Simulation summary

Crystal  Symmetry  Case  Functional  Remark  Result  observed
wurtzite zinc oxide  -  complex formed by a silicon substitutional on zinc and a copper substitutional on zinc, charge +2, spin 1/2, about C1 symmetry, nucleus: O with 1 Cu at 1.89 Å and 3 Zn at 1.95 to 2.03 Å, 1.89 Å from the atom with the most spin  hybrid DFT (HSE06)  -  ¹⁷O Fermi contact term -13.6 MHz; anisotropic ¹⁷O hyperfine coupling constant b (A∥ = a + 2b) -10.9 MHz; CQ(¹⁷O) -0.87 MHz; ηQ 0.62; Voronoi atomic spin population ρ 0.059 electrons; s-projected spin magnetization within the atom's PAW sphere 0.002 electrons  -
tetragonal (P42/nmc) ZrO2  -  clamped to the polar phase's (011) plane at -1% biaxial strain, in its own lowest orientation  DFT (LDA)  the same calculation in r2SCAN+rVV10 missed its lab check  energy relative to the polar o-phase (Pca2_1) film 8.3 meV per formula unit  -
bixbyite indium oxide  Ia3̄  complex formed by a zinc substitutional on indium and a silicon substitutional on indium, charge +1, spin 1/2, on the In site with 6 O at a mean 2.19 Å and the In site with 6 O at a mean 2.19 Å, about C1 symmetry, nucleus: In with 6 O at 2.12 to 2.33 Å, 2.12 Å from the atom with the most spin  DD-PBE0 on HSE06 geometries  a lower, rearranged state exists; the isotropic part lacks core polarization  ¹¹⁵In isotropic hyperfine constant -137 MHz; axial hyperfine parameter b for indium-115 (with A∥ = a + 2b) -4.47 MHz  -
In-Zn-O in the amorphous phase (In:Zn at. ratio 1:3)  -  O atom (bonded to 4 Zn; 2.80 Å from the defect) at an O vacancy holding one H (charge -1; as H on metal; the missing O was bonded to 3 In and 1 Zn; nearest metals In at 1.6 Å, In at 2.0 Å, Zn at 2.3 Å, In at 2.7 Å and In at 3.6 Å)  LAK on r2SCAN geometries  such values missed their lab check; a learned potential made the glass; it may ionize in a larger cell; metals trap two of the electrons, and in HSE06 such forms are almost never as stable as charge +1  ¹⁷O quadrupole coupling constant (C_Q) 2.58 MHz  -
rutile tin dioxide  -  zinc substitutional on tin, charge +2, spin 2, about C2v symmetry, nucleus: Sn with 6 O at 2.04 to 2.07 Å, 4.71 Å from the atom with the most spin, mean of 2 alike  hybrid DFT (HSE06)  a lower, rearranged state exists; the isotropic part lacks core polarization  A(¹¹⁹Sn) principal value (smallest in magnitude) 6.82 MHz; ¹¹⁹Sn hyperfine A-tensor eigenvalue with the second-largest absolute value 7.01 MHz; principal ¹¹⁹Sn hyperfine coupling constant of largest magnitude 7.29 MHz  -
2H-WS2  P63/mmc  Cl on S's site next to Nb on W's site, 2H polytype, at the measured lattice, charge 0, atom: S with 2 W at 2.40 Å and 1 Nb at 2.44 Å, 2.4 Å from the defect  r2SCAN ΔSCF  such values missed their lab check, which had only other elements  ΔBE(S 2p) vs. defect-free bulk -0.29 eV; S 2p initial-state CLS vs. defect-free bulk -0.29 eV; screening contribution to the S 2p binding-energy shift with respect to the pristine crystal 0.00 eV  -
zinc-blende InP  F-43m  N on P's site next to a vacancy of P, charge 0, spin 1/2, about C1 symmetry, nucleus: In with 1 N at 2.25 Å and 2 P at 2.64 Å, with the most spin  r2SCAN on HSE06 geometries  this charge is never the stable one; the isotropic part lacks core polarization; in a test radical the isotropic part was over 25% off the all-electron value  ¹¹⁵In isotropic hyperfine constant 3423 MHz; axial hyperfine parameter b for indium-115 (with A∥ = a + 2b) 84.1 MHz  -
a shorted capacitor of polar (Pca21) ZrO2 (001) between N-ended ZrN(111) electrodes  -  8 cation planes thick, rock-salt ZrN strained to fit the film, single domain, polarization counted from cubic fluorite, planes counted from the interface that the polarization points away from  r2SCAN+rVV10  not checked against measurements; the electrode is strained by up to 6.2%; an electrode reconstructed; an interface reacted  average cation Bader charge in cation layer 7 2.65 e; average cation Bader charge in cation layer 8 2.54 e  -
wurtzite GaN  P63mc  P on N's site next to interstitial F, net spin 0 μB at charge +1 and 1 μB at charge 0  hybrid DFT (HSE06)  one charge is never the lowest (negative U); one vibration describes it poorly; such values missed their lab check  dimensionless Huang–Rhys coupling constant S for the defect relaxing in charge state +1 from its charge 0 geometry 67; effective phonon frequency ħΩ for charge state +1 in the +1/0 configuration coordinate diagram 23 meV; effective phonon frequency ħΩ for charge state 0 in the +1/0 configuration coordinate diagram 31 meV  -
lone Bi adatom at a step of Ni(100) whose edge runs along a close-packed row  -  -  RPBE  -  first-neighbour Ni distance at the step foot 2.69 Å; q_Bader at the step foot 0.26 e; absolute Hirshfeld spin magnetic moment at the base of the step 0.03 μ_B  -
the reaction 29/2 ZrSi2(s) + Zr(CH3O)(MeCp)2(CH3)(g) → 1/2 ZrO2(s) + 15 ZrSi(s) + 14 SiC(s) + 10 H2(g)  -  -  r2SCAN+rVV10//rev-vdW-DF2  this method missed its lab check, putting depositions too far uphill  reaction energy (electronic) -8.97 eV; thermodynamic driving force as ΔG of reaction at 200 °C, each gas at 1 bar -14.75 eV; thermodynamic driving force as ΔG of reaction at 300 °C, each gas at 1 bar -15.51 eV; thermodynamic driving force as ΔG of reaction at 400 °C, each gas at 1 bar -16.28 eV  -
interstitial H in amorphous In-Al-Zn oxide (In:Al:Zn = 3:1:2)  -  charge +1, as a hydroxyl whose O is bonded to In at 2.23 Å, In at 2.26 Å, In at 2.44 Å, with the next O 1.9 Å from H  DFT (r2SCAN)  a learned potential made the glass; this method's wavenumbers just missed their lab check  harmonic vibrational frequency of the O-H stretch 3502 1/cm; length of the O–H bond 0.977 Å; net atomic charge of H from Bader analysis 0.59 e  -
Mo(110) (clean surface)  -  surface Mo atom (bonded to 10 Mo, and to N and Al of the adsorbate; 0.1 Å above the adsorbate-free surface's top heavy atom; one of 3 alike) beside intact adsorbed Al(NMe2)3, coverage 0.89 per nm²  PBEsol ΔSCF on r2SCAN+rVV10 geometries  its lab check passed, but had no case like this  Mo 3d5/2 binding energy (referenced to the Fermi level, calibrated to one measured line) 227.80 eV; ΔEB(Mo 3d5/2) relative to the substrate line -0.10 eV  -
amorphous Ga-Zn oxide (Ga:Zn = 5:1)  -  O atom (bonded to 3 Ga; 2.87 Å from the defect) at an O vacancy (charge +2; the missing O was bonded to 2 Ga and 1 Zn; nearest metals Zn at 2.1 Å, Ga at 2.4 Å, Ga at 2.6 Å, Ga at 2.9 Å and Ga at 3.2 Å)  LAK on r2SCAN geometries  such values missed their lab check; a learned potential made the glass  ¹⁷O quadrupole coupling constant (C_Q) 6.04 MHz  -
ZrO₂/SiO₂/Si(001)  -  O vacancy (charge 0; 0.1 Å into the amorphous SiO2 from the Si/SiO2 interface at the channel's upper face; nearest its centre are Si at 1.3 Å, Si at 1.3 Å and O at 2.2 Å) in a stack  PBEsol on HSE06 geometries  atoms' shifts narrowly missed their lab check; one small model of the interface  defect-induced ΔEB(Si 2p) (initial state, averaged over 2 atoms 1.3 Å from the defect center) -0.17 eV; defect-induced initial-state O 1s core-level shift for one atom 2.2 Å from the defect center 0.12 eV; defect-induced initial-state O 1s core-level shift for one atom 2.3 Å from the defect center 0.11 eV; defect-induced ΔEB(Si 2p) (initial state, averaged over 2 atoms 3.1 Å from the defect center) 0.08 eV; defect-induced ΔEB(Si 2p) (initial state, averaged over 2 atoms 3.2 Å from the defect center) 0.11 eV; defect-induced initial-state Si 2p core-level shift for one atom 3.5 Å from the defect center 0.04 eV  -
SrZrO₃ (perovskite, 8 f.u. cell, 1 Ga in place of Zr, 1 F in place of O)  -  lowest arrangement found, stress-free, space group P1, pseudocubic axes a ≤ b ≤ c  r2SCAN+rVV10  this method missed its lab check; the cell is polar, so this may be a frozen ferroelectric's response  soft phonon frequency for polarization along a 228 1/cm; soft TO mode frequency for E ∥ b 210 1/cm; soft-mode frequency along the c axis 101 1/cm; fractional soft-mode contribution to ε_ion along a 0.10; Δε_soft/ε_ion along b 0.10; soft-mode fraction of the ionic dielectric tensor component ε_ion,cc 0.12  -
Ho-doped tetragonal (P42/nmc) Hf₀.₅Zr₀.₅O₂ with Ho on 6.25% of cation sites and compensating vacancies on 1.56% of O sites  -  stress-free, one quasi-random Hf15Zr15Ho2O63 cell  DFT (LDA)  the same calculation in r2SCAN+rVV10 missed its lab check  energy relative to the polar o-phase (Pca2_1) 2.0 meV per formula unit  -
HfSiO4  I41/amd  La on Hf's site next to Ti on Hf's site, charge +1, spin 1, about C1 symmetry, nucleus: Si with 4 O at 1.60 to 1.64 Å, 1.64 Å from the atom with the most spin  PBEsol on HSE06 geometries  -  Voronoi atomic spin population ρ -0.005 electrons  -
Ta(110) (clean surface)  -  Cl atom (in AlCl2; bonded to Al) of the adsorbed product of the step AlCl3 → AlCl2* + Cl*, coverage 0.81 per nm²  r2SCAN ΔSCF on r2SCAN+rVV10 geometries  not checked against measurements; the product may have lower forms  Cl 2p3/2 BE shift, initial-state part (adsorbate-free surface WF added, reference: Cl bonded to Al in gas-phase AlCl₃) -0.58 eV  -
addition reaction WOCl₄ + H₂S → W(OH)(SH)Cl₄ in the gas phase  -  -  r2SCAN-D4//ωB97X-D3(BJ)  not checked against measurements  ΔH_rxn at 298 K 39.2 kJ/mol  -
amorphous In-Ga-Zn-O (In:Ga:Zn = 1:1:4)  -  Zn atom (bonded to 4 O at 1.93 to 1.99 Å), defect-free, quenched sample 6  LAK on r2SCAN geometries  such values missed their lab check; a learned potential made the glass  C_Q(⁶⁷Zn) 12.0 MHz  -
α-tin monoxide  P4/nmm  complex formed by a hydrogen interstitial and an yttrium substitutional on tin, charge 0, atom: Y with 1 H at 2.06 Å and 4 O at 2.22 to 2.23 Å, part of the defect  HSE06 ΔSCF on r2SCAN geometries  such values missed their lab check, which had only other elements  Y 3d core-level binding energy shift relative to substitutional Y on the Sn site in charge state +1 -0.87 eV  -
V_O–H pair near the orthorhombic Hf₀.₅Zr₀.₅O₂(100)/amorphous SiO₂ heterointerface  -  3.0 Å into the orthorhombic Hf0.5Zr0.5O2 from interface 1  TASK  one site in one model; a metastable level in HSE06; the passivant doesn't stay bonded at the defect; a nearby site is lower; a lower state of another sort isn't counted; the same calculation in HSE06 missed its lab check  ε(+2/+1) above the valence band of orthorhombic-phase Hf₀.₅Zr₀.₅O₂ 0.38 eV  -
initial complex of WBr₅ with TiCl₄ on the gas-phase ligand-exchange pathway to WBr₄Cl + TiBrCl₃  -  doublet  ωB97X-D3(BJ)  -  distance between the W and Br atoms whose bond is broken in the reaction 2.39 Å; Mayer bond order (MBO) of the W–Br bond cleaved during the reaction 1.16; distance between the Ti and Cl atoms whose bond is broken in the reaction 2.16 Å; Mayer bond order (MBO) of the Ti–Cl bond cleaved during the reaction 1.18; W–Cl distance (bond formed in the reaction) 4.16 Å; bond order (Mayer) of the W–Cl bond formed on going from reactants to products 0.00  -
amorphous In-Ga-Zn-O (In:Ga:Zn = 1:3:2)  -  O atom (bonded to 2 Ga and 1 Zn; 3.43 Å from the defect) at an O vacancy (charge +2; the missing O was bonded to 1 In, 1 Ga and 2 Zn; nearest metals Ga at 1.9 Å, Zn at 2.3 Å, Zn at 2.3 Å, In at 2.8 Å and Zn at 3.4 Å)  HSE06 on r2SCAN geometries  such values missed their lab check; a learned potential made the glass  ¹⁷O quadrupole coupling constant (C_Q) 4.25 MHz  -
the reaction Al(CH3CH(CH2)CH3)2* + Ni(tmeda)Cl2* → Al(CH3CH(CH2)CH3)2Cl* + Ni(tmeda)Cl* on Al-terminated Ni2Al3(10-11)  -  tmeda: tetramethylethylenediamine  RPBE//rev-vdW-DF2  only an estimate, as no saddle converged  reaction barrier referenced to the separately adsorbed reactants 1.50 eV  -
surface reaction cyclo[CH(O)CH₂CH₂CHCHCH₂CH₂CH](ads) → cod(ads) + O(ads) on Ir(100)  -  cod: 1,5-cyclooctadiene  rev-vdW-DF2  not checked against measurements  reaction energy with each species adsorbed separately -0.53 eV  -
cubic Y2O3  Ia-3  vacancy of O next to a vacancy of Y, charge 0, spin 1/2, on the Y site with 6 O at a mean 2.28 Å, about C1 symmetry, nucleus: O with 3 Y at 2.28 to 2.39 Å, with the most spin  hybrid DFT (HSE06)  this charge is never the stable one  Np↑ − Np↓ in the atom's PAW sphere 0.693 electrons  -
Ce-substituted anatase TiO₂ (I41/amd) ([Ce] = 4.6×10²⁰ cm⁻³, 1.56% of Ti sites)  -  periodic array of neutral dopants, at the undoped r2SCAN lattice, no spin-orbit coupling  DFT (r2SCAN)  not checked against measurements  mean energy of the Ce f level in the conduction band (above the valence band edge) 3.08 eV; bottom of the Ce f level in the conduction band (above the valence band edge) 2.81 eV; top of the Ce f level in the conduction band (above the valence band edge) 3.30 eV; filling of the Ce f level in the conduction band 0.0 %; share on Ce of the Ce f level in the conduction band 73 %  -
In-Zn-O in the amorphous phase (In:Zn at. ratio 1:1)  -  O atom (bonded to 1 In and 2 Zn; 3.14 Å from the defect) at an O vacancy with one H 3.6 Å away (charge -1; as H on metal; the missing O was bonded to 1 In and 3 Zn; the metals nearest to the vacant site are In at 2.0 Å, Zn at 2.1 Å, In at 2.4 Å, In at 2.6 Å and Zn at 3.1 Å)  LAK on r2SCAN geometries  such values missed their lab check; a learned potential made the glass; it may ionize in a larger cell; metals trap two of the electrons, and in HSE06 such forms are almost never as stable as charge +1  ¹⁷O quadrupole coupling constant (C_Q) 3.68 MHz  -
Pt (platinum)  Fm3̄m  (100)-oriented surface, unreconstructed  LDA on rescaled PBEsol geometries  not checked against measurements  electron work function 6.03 eV  work function 5.9 eV ((100) face)
C  Fd-3m  Ag on C's site, net spin 2 μB at charge +1 and 3 μB at charge 0  DD-r2SCAN  the spin is unsure; such values missed their lab check  classical (Franck-Condon) emission energy for radiative electron capture at charge +1 3.89 eV; vertical absorption energy for exciting an electron from the defect at charge 0 to the conduction band 4.21 eV; classical (Franck-Condon) emission energy for radiative hole capture at charge 0 1.38 eV; vertical optical transition energy for hole ionization at q = +1 1.69 eV  -